We ran DFT (PBE) on VTiC₂ in #123 and found that its lowest optical phonon at the zone centre (negative if imaginary) is 278.2 cm⁻¹.

When PdAuSn₈ in #21 (+0.75% biaxial strain in the (001) plane) is calculated with DFT (PBE), the energy relative to the unstrained cell is 0.613 meV/atom and the mean in-plane stress, positive in tension is 0.623 GPa.

When Hg₄ZnS₅ in #160 (-2.4% biaxial strain in the (10-10) plane) is calculated with MACE-MPA-0 (machine-learned potential), the volume is 25.1 Å³ per atom.

When Hf₂ZrSi₃O₁₂ in #1 is calculated with DFT (PBEsol), the density is 4.023 g/cm³, the mean distance to the nearest neighbour is 1.711 Å, the lattice constant a is 5.594 Å, the lattice constant b is 5.780 Å and the mean distance from the Hf site to its 4 nearest neighbours is 1.944 Å.

When half-Heusler ZrCoBi (-0.75% uniaxial strain along [110]) is calculated with DFT-LDA, the volume is 18.9 Å³ per atom.

When SnSeO₅ in #62 is calculated with DFT (PBE) (remark: without LO-TO splitting), the highest zone-center phonon frequency is 960 cm⁻¹.

When Pt₃Ga₇ in #229 is calculated with DFT (PBEsol), the formation energy is -0.54 eV per atom.

When tungsten phosphide in #109 (on the lattice of TaP) is calculated with DFT-LDA, the density of states within about 0.2 eV of the Fermi level is 0.586 states/eV per atom and the mean Fermi velocity is 4.421 10⁵ m/s.

We ran CHGNet 0.3.0 (machine-learned potential) on IrCu₂ in #164 (-4.5% biaxial strain in the (0001) plane) (remark: without LO-TO splitting) and found that its highest zone-center phonon frequency is 208 cm⁻¹.

We ran DFT (PBEsol) on wurtzite magnesium telluride (+1.5% biaxial strain in the (10-10) plane) and found that its lattice constant c is 7.525 Å, its density is 3.724 g/cm³, its mean distance to the nearest neighbour is 2.792 Å, its shortest distance from Te to its first shell of neighbours is 2.792 Å, its longest distance from Te to its first shell of neighbours is 2.813 Å and its strain normal to the (10-10) plane is -1.607 %. In the lab, unstrained MgTe (P63mc) shows a = 4.54, c = 7.395 Å. In the lab, unstrained MgTe (wurtzite, P63mc) shows a density of 3.85 g/cm³.

When copper germanide in #187 is calculated with DFT (PBE), the volume is 13.5 Å³ per atom.

We ran SevenNet-l3i5 (machine-learned potential) on cadmium hafnate in #12 and found that its volume is 14.2 Å³ per atom.

We ran DFT (PBEsol) on cristobalite-type boron arsenate and found that its density is 3.570 g/cm³, its mean distance to the nearest neighbour is 1.513 Å, its lattice constant a is 4.523 Å, its lattice constant c is 6.809 Å and its mean distance from the As site to its 4 nearest neighbours is 1.711 Å. When BAsO4 (I-4) is measured, the density is 3.64 g/cm³ (tetragonal, 298 K) and a = 4.458, c = 6.796 Å.

When CuRu3Al2 in P-3m1 is calculated with DFT (PBE), the volume is 13.4 Å³ per atom.

We ran optB86b-vdW on hcp Ru in P63/mmc (+1.5% biaxial strain in the (0001) plane) (remark: without LO-TO splitting) and found that its highest zone-center phonon frequency is 263 cm⁻¹.

When MgZn₄S₅ in #160 (+3% biaxial strain in the (0001) plane, other dimensions held) is calculated with r2SCAN meta-GGA, the energy relative to the unstrained cell is 18.64 meV/atom and the mean in-plane stress, positive in tension is 4.620 GPa.

When InAl₃P₂As₂ in #25 is calculated with MACE-MPA-0 (machine-learned potential), the volume is 23.3 Å³ per atom.

When In4P3As in Cm is calculated with DFT (PBE), the calculated band gap is 0.35 eV.

When Cu₂NiSn in #38 is calculated with PET-OMat-S (machine-learned potential) (remark: without LO-TO splitting), the highest zone-center phonon frequency is 230 cm⁻¹.

When SnSiO4 in Cmmm is calculated with PW91, the mean electron effective mass is 0.26 electron masses.

We ran MACE-MPA-0 (machine-learned potential) on Ba3ZrTi2O9 in P4mm (at 10 GPa) and found that its volume is 13.2 Å³ per atom.

When α-zirconium in #194 is calculated with DFT (PBE) (remark: doubtful: it includes the strain energy of another functional's geometry), the energy relative to the bcc structure is -84.75 meV/atom.

We ran GLLB-SC on Hf3ZrO8 in P-42m (remark: doubtful) and found that its hole mass (harmonic mean over directions) is 1.576 m_e.

We ran PET-OMat-S (machine-learned potential) on Cu2CoSnS4 in Fmm2 (+3% uniaxial strain along [010]) and found that its volume is 19.9 Å³ per atom. Experiment gives unstrained Cu2CoSnS4 (I-42m) a volume of 19.63 Å³/atom (diffraction).